As measured, MnTe2 (Pa-3) has a highest zone-centre phonon of 183 cm⁻¹ (single crystal, polarised Raman scattering). DFT (PBE) gives MnTe2 (Fd-3m) (remark: without LO-TO splitting) a highest Γ-point phonon frequency of 229 cm^-1. BLYP gives Nb$_5$TiC$_3$B$_3$ (P3m1) (at 7.5 GPa) a calculated band gap E$_g$ of 0.00 eV. HSEsol predicts that Pb$_2$ZrGeO$_6$ (Amm2) (Amm2 order with 50% unlike pairs) has a calculated band gap E$_g$ of 3.17 eV. DFT (PBE) predicts that NaCl-type NaBr (+2.4% biaxial strain in the (001) plane) has a total energy per atom referenced to zero strain of 3.109 meV per atom and an average in-plane stress (tensile positive) of 0.908 GPa. DFT (PBEsol) predicts that Li$_2$SbNbO$_6$ (P4/m) (remark: doubtful) has a hole eff. mass (directional harmonic avg.) of 1.544 m_e. In the lab, Se (P3121) shows a C13 of 26.2 GPa (hexagonal, single crystal, 300 K), a C33 of 74.1 GPa (hexagonal, single crystal, 300 K), a C44 of 14.8 GPa (trigonal, single crystal, 298 K) and a Poisson's ratio of 0.27 (trigonal, isotropic value calculated from elastic data). PBE+D3(BJ) gives Se (P3$_1$21) an elastic constant C$_{13}$ of 27.01 GPa, an elastic constant C$_{33}$ of 99.05 GPa, an elastic constant C$_{44}$ of 37.34 GPa and a Poisson's ratio ν$_H$ in the Hill approximation of 0.222. DFT (LDA) gives Ge$_2$SbScTe$_5$ (P3m1) (+3.6% biaxial strain in the (0001) plane) a total energy per atom referenced to zero strain of 19.43 meV per atom and an average in-plane stress (tensile positive) of 2.967 GPa. SevenNet-0 (machine-learned potential) gives MgCuZn (Imma) (+2% uniaxial strain along [100]) a total energy per atom referenced to zero strain of 0.959 meV per atom and a uniaxial stress σ (positive in tension) of 0.983 GPa. As measured, unstrained SiO2 (P3121) has a volume of 12.62 Å³/atom (diffraction). PBE+D3(BJ) predicts that low quartz (SiO$_2$) (-1% biaxial strain in the (0001) plane) has a volume of 12.4 Å3/atom. In the lab, unstrained ZrCl3 (phase not stated) shows a density of 3 g/cm³ (291 K). In the lab, unstrained ZrCl3 (β-TiCl3 type, P63/mcm) shows a = 6.38 Å (X-ray diffraction). PBE+D3(BJ) gives ZrCl3 (P63/mcm) (+1.5% uniaxial strain along [1-100]) a lattice constant a of 6.396 Å, a lattice parameter c of 6.005 Å, a density ρ of 3.112 g/cm³, a ⟨d$_{NN}$⟩ of 2.544 Å, a shortest bond length from Zr to its first coordination sphere of 2.543 Å and a longest Zr bond length in the first coordination shell of 2.546 Å. DFT (PBE) predicts that VTiNbO$_6$ (Cm) (-1.5% biaxial strain in the (001) plane) has a volume of 11.6 Å3/atom. DFT (PBEsol) gives SnGe3 (P-4m2) (+2% biaxial strain in the (110) plane, other dimensions held) a ⟨d$_{NN}$⟩ of 2.562 Å, a shortest bond length from Sn to its first coordination sphere of 2.650 Å and a longest Sn bond length in the first coordination shell of 2.650 Å. AM05 predicts that KCo$_2$As$_2$ (I4/mmm) has a DOS within ~0.2 eV of E$_F$ of 0.507 states/eV per atom. DFT (r2SCAN) gives MnNiSe2 (P-3m1) (remark: doubtful) a net magnetic moment μ of 0.75 μ_B/atom. DFT (LDA) gives Cu$_2$GaAlO$_4$ (P-3m1) (-1% uniaxial strain along [11-20]) a m$_e$* of 0.55 m_e. EAM (force field) predicts that hcp Pt (P6$_3$/mmc) has a lowest ω$_{opt}$(Γ) (< 0 if imaginary) of 56.73 cm^-1.